DFT results

We ran HSE06 on orthorhombic CdCsKPb (space group Ama2) and found that its volume is 44.8 Å³ per atom.

We ran optB88-vdW on rhombohedral Se2Ta (space group R-3m) (+1.6% biaxial strain in the (0001) plane, other dimensions held) and found that its density of states within about 0.2 eV of the Fermi level is 0.619 states/eV per atom and its mean Fermi velocity is 4.382 10⁵ m/s.

When tetragonal CuHgLiS4Si (space group I-4) is calculated with PET-OMat-S+D3(BJ) (machine-learned potential), the lowest optical phonon at the zone centre (negative if imaginary) is 48.75 cm⁻¹.

When tetragonal urea (CH4N2O) is calculated with rVV10, the lowest optical phonon at the zone centre (negative if imaginary) is 38.61 cm⁻¹.

When a nanosheet of CrPS4 is calculated with rev-vdW-DF2, the ionization potential is 5.82 eV.

When rhombohedral Au3SSe3V (space group R3m) is calculated with PBEsol+DMFT, the largest lasting moment of a d shell in the paramagnet is 0.130 μB and the largest instantaneous moment of a d shell is 1.781 μB.

When trigonal Cd4Hg2S5Se (space group P3m1) is calculated with mBJ, the hole mass (harmonic mean over directions) is 0.426 m_e.

We ran PBEsol on BaCaMg4P4 (space group Cmme) and found that its mean electron effective mass is 0.27 electron masses.

We ran HSE06 on Ru2As2TeSe (space group P-1) and found that its longest distance from Ru to its first shell of neighbours is 2.894 Å.

We ran HSE06 on cubic HfMgPd2 (space group Fm-3m) and found that its elastic constant C44 is 53.58 GPa, its Poisson's ratio (Hill average) is 0.357, its longitudinal speed of sound in a polycrystal is 4.361 km/s, its transverse speed of sound in a polycrystal is 2.059 km/s and its elastic Debye temperature is 267.9 K.

We ran PET-OMat-S (machine-learned potential) on monoclinic Bi2InO6Y (space group Pc) (+1.2% biaxial strain in the (001) plane) and found that its energy relative to the unstrained cell is 2.374 meV/atom and its mean in-plane stress, positive in tension is 2.090 GPa.

We ran PBEsol on monoclinic BaBi2MnO8 (space group C2/m) and found that its formation energy is -1.34 eV per atom.

When Ca3WO6 (space group P21/c) (at 3 GPa) is calculated with PBEsol, the volume is 12.5 Å³ per atom. In experiments on Ca3WO6 (P21/c) at ambient pressure, the volume is 12.91 Å³/atom (diffraction).

We ran PBEsol on tetragonal ordered Sr2.5Ca0.5Cd2 (space group P4/mmm) (+1% biaxial strain in the (001) plane) and found that its density of states within about 0.2 eV of the Fermi level is 0.811 states/eV per atom, its energy relative to the unstrained cell is 0.812 meV/atom and its mean in-plane stress, positive in tension is 0.444 GPa.

We ran LDA on tetragonal Cl6KRbSn (space group I-4) (remark: doubtful) and found that its hole mass (harmonic mean over directions) is 2.074 m_e.

When tetragonal CuTl5 (space group P4/mmm) is calculated with BEEF-vdW, the formation energy is 0.12 eV per atom.

When trigonal Cd2CsNaSb2 (space group P-3m1) is calculated with PBEsol, the volume is 31.5 Å³ per atom.

We ran r2SCAN+D3(BJ) on monoclinic C5FeO5 (space group C2/c) (+2% biaxial strain in the (001) plane) and found that its energy relative to the unstrained cell is 0.539 meV/atom and its mean in-plane stress, positive in tension is 0.261 GPa.

When rhombohedral CdS2Se3Zn4 (space group R3m) is calculated with Stillinger-Weber (force field) (remark: without LO-TO splitting), the highest zone-center phonon frequency is 434 cm⁻¹.

When trigonal LaO6RuSb (space group P312) is calculated with optPBE-vdW, the elastic constant C44 is 55.26 GPa, the largest spin moment on one atom is 1.461 μB, the Poisson's ratio (Hill average) is 0.333, the longitudinal speed of sound in a polycrystal is 5.802 km/s, the transverse speed of sound in a polycrystal is 2.903 km/s and the elastic Debye temperature is 400.1 K.

When Ge2H4O2SSe (space group Pc) (at 3 GPa) is calculated with rVV10, the volume is 13.2 Å³ per atom.

We ran r2SCAN on tetragonal O2Y (space group I4_1/amd) and found that its reflectance at 589 nm is 48.81 %, its refractive index at 589 nm is 0.637, its extinction coefficient at 589 nm is 1.517, its refractive index at 193 nm is 1.924 and its extinction coefficient at 193 nm is 0.032.

When monoclinic AlO4W (space group C2/m) is calculated with PBEsol (remark: doubtful: two programs disagree under PBEsol), the median energy of the optical transitions is 5.220 eV.

When orthorhombic Ag2BaPbZn (space group Imm2) is calculated with PBEsol (remark: without LO-TO splitting), the highest zone-center phonon frequency is 171 cm⁻¹.

When trigonal ReSe7TeW3 (space group P3m1) is calculated with optB88-vdW, the density of states within about 0.4 eV of the Fermi level is 0.213 states/eV per atom.

When cubic MgO4V2 (space group Fd-3m) (on the lattice of MgCo2O4) is calculated with PBEsol, the net magnetic moment is 0.44 μB per atom.

We ran RPA@r2SCAN on hexagonal PtTe2 (space group P6_3/mmc) and found that its formation energy is -0.10 eV per atom. Measurements on PtTe2 (P-3m1) find a formation enthalpy of -81 kJ/mol, or -0.28 eV/atom (powder, 298.15 K, calorimetry).

We ran TM on hexagonal CaGaNi2 (space group P6_3/mmc) (on the lattice of LaNi2Ga) and found that its density of states within about 0.2 eV of the Fermi level is 0.653 states/eV per atom.

When monoclinic AlGa2SbSe3 (space group Cm) is calculated with HSE06, the computed band gap is 0.83 eV.

We ran HSE06 on tetragonal Ba3GeO4 (space group P4/mmm) and found that its density is 5.829 g/cm³, its mean distance to the nearest neighbour is 2.451 Å, its lattice constant a is 3.828 Å, its lattice constant c is 10.66 Å and its mean distance from the O site to its 6 nearest neighbours is 2.695 Å.

We ran PBEsol on orthorhombic Ag2AuBa3Mg6Pt3 (space group Fmm2) (+3% biaxial strain in the (010) plane, other dimensions held) and found that its energy relative to the unstrained cell is 15.64 meV/atom and its mean in-plane stress, positive in tension is 3.270 GPa.

We ran r2SCAN on hexagonal KS2Sc (space group P6_3/mmc) and found that its formation energy is -2.04 eV per atom.